[vdW-DF2] Cu2ZnSnS4 (I-4), -1.2% uniaxial strain along [110]: volume per atom = 22.9 Å³ per atom [experimental value: unstrained Cu2ZnSnS4 (I-4): volume 20.02 Å³/atom (293 K, diffraction)]